Relaxed structures from a DFT study of Er on Li's site in LiTaO3 (R3c)

They can include metastable forms and reference structures, such as a clean host or a free molecule. Learned potentials proposed many of the starting structures, and made any amorphous part.

A periodic cell (ErLi15O48Ta16, charge +2), relaxed in r2SCAN with forces of up to 0.35 eV/Å left:
80
Lattice="5.1374 -8.8982 0 -5.1374 -8.8982 0 -5.1374 -2.9661 -9.201" pbc="T T T"
Li -2.605 -16.303 -9.152
Li -5.119 -11.901 -9.151
Li -7.674 -16.286 -9.149
Ta -7.578 -10.339 -8.471
Ta -2.672 -10.289 -8.47
Ta -5.166 -6.069 -8.474
Ta -5.137 -14.829 -8.427
O -4.193 -19.547 -7.642
O -1.522 -11.65 -7.636
O -4.556 -4.388 -7.644
O -4.128 -16.163 -7.493
O -1.65 -15.05 -7.483
O -6.795 -15.033 -7.493
O -4.481 -13.285 -7.499
O -6.687 -11.699 -7.482
O -4.25 -10.561 -7.481
O -7.018 -8.83 -7.485
O -1.927 -8.835 -7.493
O -4.136 -7.3 -7.479
Li -5.121 -17.821 -6.928
Li -2.55 -13.321 -6.924
Li -2.602 -4.446 -6.931
Li -5.135 -8.897 -6.754
Ta 0.001 -11.87 -6.179
Ta -2.573 -16.313 -6.142
Ta -5.135 -11.872 -6.141
Ta -2.563 -7.413 -6.141
O -1.027 -13.18 -5.281
O -0.62 -10.315 -5.284
O -3.483 -3.199 -5.281
O -3.552 -17.668 -5.216
O -3.234 -14.781 -5.2
O -6.123 -13.207 -5.194
O -3.471 -12.039 -5.213
O -5.772 -10.34 -5.168
O -3.564 -8.729 -5.164
O -6.071 -7.62 -5.16
O -0.909 -7.602 -5.196
O -3.244 -5.882 -5.219
Li -0.026 -14.813 -4.591
Li -2.535 -10.367 -4.595
Li 0.002 -5.93 -4.587
Li -2.566 -1.516 -4.602
Ta -2.589 -13.36 -3.907
Ta -0.002 -8.877 -3.91
Ta -2.548 -4.457 -3.908
Ta -5.137 -8.898 -3.848
O -1.535 -14.634 -2.956
O -1.63 -9.143 -2.958
O -1.96 -2.907 -2.965
O -4.219 -13.536 -2.917
O 0.916 -13.521 -2.939
O -1.894 -11.821 -2.945
O 0.983 -10.241 -2.937
O 0.664 -7.372 -2.92
O -1.579 -5.782 -2.916
O -1.598 -17.994 -2.793
O -4.162 -10.182 -2.791
O -4.507 -7.407 -2.799
Li -2.528 -16.281 -2.263
Li 0 -11.861 -2.262
Li -2.56 -7.461 -2.269
Li -0.043 -2.949 -2.265
Ta 0.036 -14.706 -1.616
Ta -2.475 -10.474 -1.618
Ta 2.448 -10.42 -1.618
Ta 0 -5.939 -1.625
O -1.091 -16.004 -0.651
O -3.037 -8.842 -0.657
O -0.661 -13.251 -0.609
O -3.567 -11.674 -0.589
O 1.536 -11.743 -0.606
O -0.873 -10.591 -0.603
O 1.961 -8.864 -0.596
O -0.958 -7.26 -0.61
O -3.514 -6.149 -0.59
O 1.628 -6.102 -0.609
O -0.661 -4.437 -0.612
O -1.002 -1.845 -0.649
Er -5.136 -8.903 -0.227

A periodic cell (ErLi37O114Ta38, charge +2), relaxed in r2SCAN:
190
Lattice="7.706 10.3812 4.6005 12.8434 -1.483 -4.6005 -5.1374 11.8642 -4.6005" pbc="T T T"
O 8.294 8.958 -7.64
O 6.181 10.584 -7.639
O 8.645 11.6 -7.64
Li 5.142 8.913 -6.905
Li 10.256 8.891 -6.908
Li 7.719 13.333 -6.907
Ta 10.299 5.93 -6.162
Ta 2.558 10.359 -6.163
Ta 7.707 10.379 -6.169
Ta 10.264 14.848 -6.162
O 6.703 9.058 -5.262
O 9.355 10.172 -5.264
O 7.065 11.912 -5.264
O 12.187 3.069 -5.234
O 9.279 4.614 -5.21
O 6.786 5.725 -5.223
O 11.933 5.746 -5.21
O 4.495 7.458 -5.218
O 9.62 7.471 -5.242
O 1.581 9.039 -5.208
O 11.847 9.06 -5.215
O -0.866 10.159 -5.233
O 4.231 10.18 -5.241
O 1.929 11.903 -5.212
O 12.2 11.911 -5.223
O 4.137 13.505 -5.221
O 9.272 13.491 -5.24
O 6.782 14.625 -5.217
O 11.915 14.624 -5.211
O 9.609 16.358 -5.21
O 11.801 17.915 -5.232
Li 10.274 2.991 -4.565
Li 2.574 7.401 -4.56
Li 7.703 7.415 -4.566
Li 12.853 7.423 -4.56
Li 0.026 11.85 -4.565
Li 5.143 11.864 -4.566
Li 10.276 11.857 -4.566
Li 7.695 16.313 -4.56
Li 12.822 16.296 -4.565
Ta 10.172 0.08 -3.884
Ta 7.719 4.454 -3.882
Ta 12.849 4.459 -3.861
Ta 0.007 8.886 -3.861
Ta 5.129 8.901 -3.879
Ta 10.275 8.887 -3.879
Ta 2.568 13.33 -3.882
Ta -2.446 13.393 -3.884
Ta 7.714 13.351 -3.879
Ta 12.83 13.353 -3.882
Ta 15.393 17.665 -3.884
Ta 10.262 17.793 -3.861
O 8.589 -0.184 -2.909
O 5.78 1.536 -2.931
O 10.919 1.543 -2.916
O 3.565 3.12 -2.915
O 8.709 3.127 -2.921
O 13.852 3.119 -2.926
O 11.2 4.246 -2.912
O 6.056 4.254 -2.928
O 3.215 5.98 -2.928
O 8.351 5.983 -2.918
O 13.493 5.989 -2.922
O 1.009 7.566 -2.919
O 6.149 7.591 -2.927
O 11.275 7.576 -2.925
O -1.656 8.689 -2.928
O 3.493 8.692 -2.926
O 8.625 8.695 -2.926
O 13.764 8.692 -2.927
O 0.647 10.423 -2.913
O 5.787 10.429 -2.926
O 10.901 10.427 -2.929
O 16.065 10.425 -2.918
O -1.554 12.017 -2.914
O 3.575 12.021 -2.916
O 8.707 12.019 -2.924
O 13.837 12.015 -2.927
O 0.923 13.139 -2.922
O 6.069 13.124 -2.929
O 11.193 13.138 -2.917
O 16.329 13.135 -2.93
O -1.884 14.899 -2.91
O 3.226 14.874 -2.929
O 8.35 14.874 -2.927
O 13.486 14.877 -2.923
O 16.413 16.427 -2.908
O 1.009 16.471 -2.928
O 6.14 16.471 -2.926
O 11.272 16.473 -2.91
O 3.489 17.598 -2.917
O 8.617 17.588 -2.921
O 13.754 17.582 -2.915
O 10.922 19.335 -2.929
Li 5.14 5.948 -2.274
Li 10.275 5.936 -2.271
Li 15.377 5.91 -2.268
Li 0 5.97 -2.268
Li 2.574 10.376 -2.271
Li 7.706 10.379 -2.267
Li 12.825 10.372 -2.274
Li 5.152 14.816 -2.274
Li 10.269 14.824 -2.271
Li 7.741 19.257 -2.268
Li 7.687 1.498 -2.245
Li 0.025 14.836 -2.245
Li 15.406 14.803 -2.245
Ta 5.167 2.992 -1.604
Ta 10.278 2.962 -1.574
Ta 0.029 3.089 -1.636
Ta 2.57 7.414 -1.573
Ta 7.707 7.414 -1.577
Ta 12.843 7.413 -1.573
Ta 17.86 7.374 -1.636
Ta -0.002 11.86 -1.574
Ta 5.139 11.861 -1.577
Ta 10.275 11.861 -1.577
Ta 15.374 11.872 -1.604
Ta 2.58 16.272 -1.604
Ta 7.707 16.311 -1.573
Ta 12.845 16.315 -1.574
Ta 5.232 20.675 -1.635
O 2.084 0.054 -0.664
O 19.464 10.674 -0.663
O 1.574 20.413 -0.664
O 4.174 1.657 -0.614
O 1.617 2.741 -0.606
O 6.794 2.758 -0.627
O 4.485 4.498 -0.63
O 9.617 4.5 -0.622
O 1.566 6.095 -0.617
O 6.699 6.092 -0.628
O 11.834 6.087 -0.63
O 4.217 7.201 -0.631
O 9.353 7.217 -0.613
O 14.489 7.204 -0.618
O 7.066 8.944 -0.598
O 12.207 8.949 -0.631
O 17.37 8.927 -0.606
O 1.927 8.954 -0.632
O 4.145 10.537 -0.612
O 9.274 10.542 -0.596
O 14.414 10.531 -0.628
O 1.66 11.668 -0.622
O 6.784 11.655 -0.597
O 11.925 11.651 -0.63
O 17.029 11.682 -0.616
O 4.499 13.399 -0.63
O 9.625 13.389 -0.614
O 14.766 13.401 -0.628
O 1.563 14.983 -0.626
O 6.699 14.993 -0.629
O 11.846 14.974 -0.62
O 4.224 16.113 -0.63
O 9.362 16.101 -0.632
O 1.921 17.803 -0.616
O 7.068 17.843 -0.619
O 4.137 19.475 -0.604
Li 7.694 4.448 0.027
Li 2.562 4.461 0.038
Li 5.134 8.881 0.006
Li 10.291 8.899 0.006
Li 15.405 8.882 0.038
Li 12.85 13.333 0.027
Li 2.578 13.355 0.027
Li 7.697 13.357 0.007
Li 5.155 17.794 0.038
Ta 5.127 5.915 0.711
Ta 10.258 5.893 0.698
Ta 2.544 10.413 0.698
Ta 7.706 10.38 0.716
Ta 12.861 10.378 0.711
Ta 5.129 14.845 0.711
Ta 10.316 14.833 0.698
O 5.756 7.469 1.649
O 3.485 5.724 1.683
O 10.949 7.447 1.656
O 3.543 9.04 1.659
O 13.85 9.053 1.685
O 11.203 10.148 1.65
O 6.159 13.526 1.651
O 8.626 14.657 1.657
O 5.784 16.366 1.683
O 8.686 9.092 1.772
O 6.1 10.177 1.77
O 8.333 11.876 1.767
Li 7.665 7.416 2.319
Li 10.292 11.825 2.317
Li 5.161 11.896 2.32
Er 7.707 10.379 4.396

A periodic cell (ErLi15O48Ta16, charge +2), relaxed in HSE06:
80
Lattice="5.1374 -8.8982 0 -5.1374 -8.8982 0 -5.1374 -2.9661 -9.201" pbc="T T T"
Li -7.675 -16.286 -9.16
Li -2.605 -16.306 -9.162
Li -5.119 -11.902 -9.162
Ta -7.582 -10.339 -8.467
Ta -2.667 -10.295 -8.467
Ta -5.163 -6.064 -8.469
Ta -5.138 -14.83 -8.424
O -4.181 -19.556 -7.636
O -1.519 -11.638 -7.63
O -4.57 -4.389 -7.638
O -4.126 -16.149 -7.488
O -1.639 -15.064 -7.483
O -6.785 -15.042 -7.491
O -4.496 -13.288 -7.496
O -6.682 -11.682 -7.479
O -4.236 -10.568 -7.48
O -7.032 -8.837 -7.482
O -1.948 -8.837 -7.49
O -4.138 -7.283 -7.476
Li -5.126 -17.826 -6.939
Li -2.547 -13.325 -6.935
Li -2.602 -4.444 -6.941
Li -5.136 -8.9 -6.765
Ta 0.001 -11.869 -6.185
Ta -2.571 -16.317 -6.144
Ta -5.133 -11.871 -6.144
Ta -2.567 -7.413 -6.144
O -1.025 -13.162 -5.275
O -0.604 -10.322 -5.279
O -3.497 -3.207 -5.276
O -3.555 -17.652 -5.21
O -3.215 -14.785 -5.2
O -6.126 -13.19 -5.193
O -3.483 -12.051 -5.208
O -5.756 -10.343 -5.164
O -3.567 -8.714 -5.16
O -6.079 -7.631 -5.157
O -0.922 -7.612 -5.196
O -3.226 -5.886 -5.214
Li -5.134 -14.83 -4.601
Li -0.026 -14.812 -4.604
Li -2.532 -10.368 -4.608
Li -2.566 -1.52 -4.614
Ta -2.588 -13.364 -3.909
Ta -0.005 -8.878 -3.911
Ta -2.548 -4.457 -3.909
Ta -5.138 -8.899 -3.844
O -1.534 -14.618 -2.952
O -1.618 -9.153 -2.955
O -1.977 -2.912 -2.96
O -4.205 -13.547 -2.915
O 0.926 -13.533 -2.935
O -1.91 -11.822 -2.939
O 0.986 -10.227 -2.931
O 0.646 -7.376 -2.919
O -1.575 -5.764 -2.912
O -1.585 -18.005 -2.788
O -4.159 -10.164 -2.783
O -4.524 -7.411 -2.793
Li -2.528 -16.284 -2.274
Li -0.001 -11.864 -2.272
Li -2.562 -7.464 -2.278
Li -0.044 -2.95 -2.276
Ta 0.033 -14.706 -1.612
Ta -2.475 -10.472 -1.612
Ta 2.447 -10.421 -1.615
Ta 0.002 -5.938 -1.628
O -3.019 -8.84 -0.652
O -1.098 -15.987 -0.648
O -0.645 -13.253 -0.606
O -3.569 -11.654 -0.586
O 1.534 -11.728 -0.602
O -0.882 -10.602 -0.601
O 1.979 -8.87 -0.593
O -0.961 -7.238 -0.604
O -3.528 -6.16 -0.588
O 1.615 -6.115 -0.605
O -0.641 -4.44 -0.609
O -1.013 -1.861 -0.647
Er -5.136 -8.901 -0.246

A periodic cell (ErLi15O48Ta16, charge +1, net moment 1 μB), relaxed in HSE06 with forces of up to 0.15 eV/Å left:
80
Lattice="5.1374 -8.8982 0 -5.1374 -8.8982 0 -5.1374 -2.9661 -9.201" pbc="T T T"
Li -7.652 -16.304 -9.163
Li -2.606 -16.297 -9.175
Li -5.116 -11.915 -9.134
Ta -5.125 -14.855 -8.46
Ta -7.588 -10.337 -8.469
Ta -2.67 -10.311 -8.489
Ta -5.159 -6.051 -8.474
O -4.195 -19.547 -7.65
O -4.56 -4.377 -7.655
O -1.518 -11.654 -7.635
O -4.112 -16.161 -7.486
O -1.633 -15.062 -7.48
O -6.785 -15.039 -7.494
O -4.519 -13.304 -7.473
O -6.696 -11.681 -7.481
O -4.255 -10.56 -7.477
O -1.981 -8.857 -7.455
O -7.022 -8.839 -7.475
O -4.147 -7.277 -7.476
Li -5.143 -17.827 -6.959
Li -2.567 -13.328 -6.959
Li -7.718 -13.346 -6.933
Li -5.122 -8.907 -6.755
Ta -5.113 -11.867 -6.17
Ta -0.003 -11.869 -6.204
Ta -2.547 -7.403 -6.17
Ta -2.567 -16.318 -6.143
O -1.018 -13.161 -5.275
O -0.604 -10.322 -5.287
O -3.499 -3.196 -5.29
O -3.547 -17.655 -5.204
O -3.212 -14.78 -5.204
O -6.131 -13.179 -5.181
O -3.465 -12.046 -5.207
O -5.764 -10.347 -5.151
O -0.902 -7.612 -5.2
O -3.24 -5.879 -5.216
O -3.561 -8.675 -5.122
O -6.084 -7.622 -5.147
Li -5.142 -14.816 -4.628
Li -0.016 -14.8 -4.604
Li -2.532 -10.35 -4.626
Li -2.552 -1.532 -4.612
Ta -2.588 -13.358 -3.91
Ta -5.128 -8.928 -3.872
Ta -0.007 -8.873 -3.915
Ta -2.546 -4.471 -3.939
O -1.542 -14.62 -2.955
O 0.914 -13.537 -2.955
O -1.621 -9.152 -2.957
O -4.207 -13.544 -2.919
O -1.894 -11.826 -2.935
O 0.972 -10.223 -2.934
O 0.647 -7.375 -2.916
O -1.574 -5.773 -2.913
O -2.007 -2.921 -2.941
O -1.598 -18.002 -2.755
O -4.151 -10.189 -2.781
O -4.557 -7.445 -2.713
Li -2.516 -16.279 -2.265
Li 0.018 -11.882 -2.261
Li -2.572 -7.47 -2.281
Li -0.069 -2.949 -2.298
Ta 0.059 -14.723 -1.64
Ta -2.476 -10.478 -1.613
Ta 2.462 -10.4 -1.64
Ta -0.008 -5.937 -1.633
O -3.021 -8.843 -0.652
O -1.118 -15.959 -0.61
O -0.644 -13.255 -0.598
O -3.558 -11.667 -0.584
O 1.54 -11.716 -0.59
O -0.885 -10.592 -0.6
O 1.946 -8.87 -0.573
O -0.967 -7.238 -0.605
O -3.509 -6.151 -0.58
O 1.599 -6.108 -0.606
O -0.641 -4.434 -0.612
O -1.002 -1.855 -0.642
Er -5.146 -8.875 -0.299

A periodic cell (ErLi15O48Ta16, charge +2), relaxed in DD-RSH-CAM with forces of up to 0.20 eV/Å left:
80
Lattice="5.1374 -8.8982 0 -5.1374 -8.8982 0 -5.1374 -2.9661 -9.201" pbc="T T T"
Li -7.674 -16.286 -9.169
Li -2.605 -16.305 -9.172
Li -5.12 -11.903 -9.171
Ta -7.584 -10.339 -8.47
Ta -2.667 -10.296 -8.47
Ta -5.162 -6.062 -8.472
Ta -5.138 -14.83 -8.427
O -4.173 -19.572 -7.635
O -1.509 -11.623 -7.63
O -4.587 -4.389 -7.637
O -4.12 -16.132 -7.485
O -6.773 -15.056 -7.488
O -1.626 -15.079 -7.481
O -4.514 -13.292 -7.493
O -6.676 -11.664 -7.477
O -4.223 -10.582 -7.477
O -7.051 -8.842 -7.48
O -1.967 -8.841 -7.487
O -4.132 -7.265 -7.474
Li -5.127 -17.824 -6.947
Li -7.738 -13.342 -6.949
Li -2.548 -13.327 -6.943
Li -5.136 -8.9 -6.774
Ta 0.001 -11.868 -6.183
Ta -2.57 -16.317 -6.146
Ta -5.133 -11.87 -6.145
Ta -2.567 -7.413 -6.145
O -1.032 -13.145 -5.272
O -0.587 -10.326 -5.276
O -3.508 -3.221 -5.273
O -3.562 -17.633 -5.206
O -3.197 -14.789 -5.195
O -6.132 -13.172 -5.188
O -3.495 -12.066 -5.205
O -5.74 -10.345 -5.162
O -3.574 -8.699 -5.158
O -6.089 -7.645 -5.155
O -0.934 -7.626 -5.191
O -3.208 -5.889 -5.21
Li -5.135 -14.83 -4.61
Li -0.026 -14.812 -4.612
Li -2.533 -10.369 -4.616
Li -2.568 -1.52 -4.623
Ta -2.587 -13.363 -3.908
Ta -0.004 -8.879 -3.911
Ta -2.549 -4.457 -3.909
Ta -5.137 -8.899 -3.846
O -1.527 -14.603 -2.95
O -1.608 -9.166 -2.953
O -1.994 -2.914 -2.958
O -4.193 -13.562 -2.912
O 0.937 -13.549 -2.929
O -1.929 -11.824 -2.933
O 0.994 -10.209 -2.925
O 0.627 -7.379 -2.914
O -1.568 -5.746 -2.909
O -1.572 -18.018 -2.783
O -4.155 -10.147 -2.779
O -4.541 -7.416 -2.787
Li -2.527 -16.285 -2.28
Li 0 -11.864 -2.281
Li -2.563 -7.464 -2.285
Li -0.043 -2.949 -2.283
Ta 0.03 -14.709 -1.613
Ta -2.476 -10.467 -1.614
Ta 2.451 -10.422 -1.616
Ta 0.001 -5.937 -1.628
O -1.099 -15.982 -0.645
O -0.628 -13.258 -0.603
O 1.529 -11.711 -0.6
O -3.574 -11.634 -0.584
O -0.895 -10.615 -0.599
O 1.998 -8.876 -0.59
O -3.014 -8.842 -0.648
O -0.971 -7.221 -0.602
O -3.543 -6.174 -0.586
O 1.605 -6.132 -0.603
O -0.622 -4.44 -0.606
O -1.016 -1.865 -0.644
Er -5.136 -8.901 -0.254

A periodic cell (ErLi15O48Ta16, charge +1, net moment 1 μB), relaxed in DD-RSH-CAM with forces of up to 0.17 eV/Å left:
80
Lattice="5.1374 -8.8982 0 -5.1374 -8.8982 0 -5.1374 -2.9661 -9.201" pbc="T T T"
Li -7.645 -16.305 -9.176
Li -2.609 -16.291 -9.187
Li -5.116 -11.924 -9.143
Ta -5.126 -14.855 -8.46
Ta -7.59 -10.336 -8.469
Ta -2.667 -10.312 -8.49
Ta -5.159 -6.051 -8.475
O -4.58 -4.378 -7.653
O -4.185 -19.565 -7.649
O -1.509 -11.637 -7.635
O -4.104 -16.143 -7.482
O -6.774 -15.057 -7.489
O -1.625 -15.078 -7.478
O -4.537 -13.303 -7.469
O -6.688 -11.665 -7.477
O -4.241 -10.575 -7.472
O -1.998 -8.858 -7.455
O -7.041 -8.842 -7.469
O -4.139 -7.259 -7.473
Li -5.145 -17.826 -6.971
Li -2.57 -13.333 -6.971
Li -7.71 -13.348 -6.942
Li -5.121 -8.909 -6.768
Ta -5.116 -11.867 -6.169
Ta -0.003 -11.868 -6.21
Ta -2.55 -7.407 -6.17
Ta -2.565 -16.318 -6.142
O -1.027 -13.145 -5.274
O -0.586 -10.322 -5.288
O -3.511 -3.212 -5.286
O -3.554 -17.638 -5.199
O -3.195 -14.781 -5.201
O -6.137 -13.165 -5.179
O -3.477 -12.059 -5.2
O -5.747 -10.351 -5.15
O -0.913 -7.627 -5.198
O -3.219 -5.879 -5.211
O -3.566 -8.656 -5.119
O -6.094 -7.634 -5.142
Li -5.144 -14.816 -4.645
Li -0.016 -14.792 -4.623
Li -7.688 -10.435 -4.63
Li -2.53 -10.348 -4.641
Ta -2.588 -13.358 -3.913
Ta -5.125 -8.925 -3.87
Ta -0.009 -8.874 -3.917
Ta -2.547 -4.468 -3.938
O -1.532 -14.603 -2.95
O -1.614 -9.169 -2.956
O -4.196 -13.561 -2.915
O 0.927 -13.552 -2.949
O -1.914 -11.829 -2.929
O 0.978 -10.204 -2.927
O 0.623 -7.376 -2.914
O -1.564 -5.753 -2.909
O -2.026 -2.918 -2.938
O -4.146 -10.172 -2.769
O -1.589 -18.012 -2.739
O -4.573 -7.446 -2.698
Li -2.512 -16.282 -2.274
Li 0.017 -11.882 -2.272
Li -2.575 -7.475 -2.282
Li -0.072 -2.943 -2.304
Ta 0.057 -14.727 -1.642
Ta -2.477 -10.477 -1.613
Ta 2.463 -10.399 -1.642
Ta -0.007 -5.937 -1.633
O -1.121 -15.947 -0.602
O -0.621 -13.256 -0.594
O 1.534 -11.7 -0.587
O -3.566 -11.649 -0.579
O -0.898 -10.605 -0.592
O 1.966 -8.872 -0.568
O -3.01 -8.843 -0.649
O -0.98 -7.219 -0.603
O -3.523 -6.167 -0.575
O 1.591 -6.13 -0.605
O -0.618 -4.433 -0.612
O -1.01 -1.866 -0.638
Er -5.148 -8.878 -0.314
